* Au7 Cu2 [P-31m]: HSE06 (remark: doubtful: it includes the strain energy of another functional's geometry) E_form -0.02 eV/atom
* VMnIrRh [Pmmm], +4.5% biaxial strain in the (001) plane: v2-sregTM (remark: doubtful) magnetization M 0.40 μB per atom
* Hf3PtSe8 [P1], P1 order: HSE06+D3(BJ) (remark: doubtful: a label or description may not fit the structure that was computed) calculated energy gap 0.83 eV
* Au1 F6 I1 [Immm]: vdW-DF3-opt2 cell volume per atom 21.7 Å3/atom
* C12H28NiP2Se4 [P21/c]: r2SCAN+rVV10 cell volume per atom 10.5 Å3/atom; vs experiment: volume = 10.85 Å³/atom (100 K, diffraction)
* CuS2C2O6H6 [P-1]: mBEEF (remark: doubtful) harmonic mean of the directional hole effective masses 3.938 m₀
* Mn2FeCoNi2 [P3m1]: PET-OMat-S (machine-learned potential) Hill shear modulus 53.01 GPa, Young's modulus E in the Hill approximation 141.0 GPa, elastic stiffness coefficient c11 257.5 GPa, elastic stiffness coefficient c12 107.6 GPa, elastic stiffness coefficient c13 69.14 GPa, elastic stiffness coefficient c33 244.7 GPa
* Cs4CrGeBr12 [R-3m]: CHGNet 0.3.0 (machine-learned potential) cell volume per atom 36.3 Å3/atom
* Ba2 Cs2 S1 Te2 [C2/m]: MACE-MPA-0+D3(BJ) (machine-learned potential) E_form -1.41 eV/atom
* Ga4 Pd2 Sc3 [P-6]: rMS-RPBEl electronic density of states near the Fermi level (within about 0.2 eV) 0.362 states/eV per atom
* In2 S1 Se1 [P-6m2], +1% isotropic strain within the (0001) plane: rev-vdW-DF2 (remark: doubtful: the gap is so narrow that the bands may be inverted) average electron effective mass 0.07 m₀
* Ag2GeSSe2 [Cmc21]: BEEF-vdW E_form -0.21 eV/atom
* Li2AgAsI6 [R-3]: HSE06 E_form -0.73 eV/atom
* TaWSn2S8 [P3m1], on the lattice of TaWV2S8: rVV10 electronic density of states near the Fermi level (within about 0.4 eV) 0.333 states/eV per atom, elastic stiffness coefficient c11 214.1 GPa, elastic stiffness coefficient c12 78.72 GPa, elastic stiffness coefficient c33 87.37 GPa, Poisson's ratio (Hill) 0.374
* S1 Se1 Te1 Zn3 [Imm2]: MACE-MPA-0 (machine-learned potential) (remark: without LO-TO splitting) highest optical phonon frequency at Γ 257 1/cm
* Mo2 S8 Zr1 [P-3m1]: GFN1-xTB (tight binding) average electron effective mass 1.61 m₀
* SrZnSn [P-6m2]: HSE03 calculated energy gap 0.00 eV
* MgHg2ZnTe4 [I-4], on the lattice of CdHg2ZnTe4: MACE-MPA-0 (machine-learned potential) Hill shear modulus 15.20 GPa, Young's modulus E in the Hill approximation 39.80 GPa, elastic stiffness coefficient c11 47.35 GPa, elastic stiffness coefficient c12 28.02 GPa, elastic stiffness coefficient c13 28.57 GPa, elastic stiffness coefficient c33 47.04 GPa
* HgCoS2 [P63/mmc]: MACE-MPA-0 (machine-learned potential) (remark: doubtful: it relaxed to a cell whose proportions differ from the given one's by over 8%) elastic stiffness coefficient c44 8.30 GPa, Poisson's ratio (Hill) 0.360, speed of sound (longitudinal, polycrystalline) 2.793 km s⁻¹, S-wave velocity of the polycrystalline material 1.305 km s⁻¹, Debye temperature from elastic constants 161.1 K
* As1 Cs2 P1 Sr2 [P4mm], (001) biaxial strain, ε_∥ = -2.25%, ε_⊥ = 0: rMS-RPBEl strain-induced change in total energy 5.961 meV per atom, ⟨σ_∥⟩ (tension positive) -0.978 GPa
* Ca1 Pd2 Si2 Sn4 Sr1 [C2]: r²SCAN cell volume per atom 23.6 Å3/atom
* Cs1 Li1 Te2 Zn1 [I-4m2]: DD-RSH-CAM calculated minimum direct band gap 2.964 eV
* Fe1 La1 [Cmcm]: PBEsol (remark: doubtful: it relaxed to a cell whose proportions differ from the given one's by over 8%) bulk elastic modulus 47 GPa
* Co1 Sc6 Zn5 [Immm]: PET-OMat-S (machine-learned potential) wavenumber of the lowest-lying optical phonon at the Brillouin zone centre (negative if imaginary) 62.93 1/cm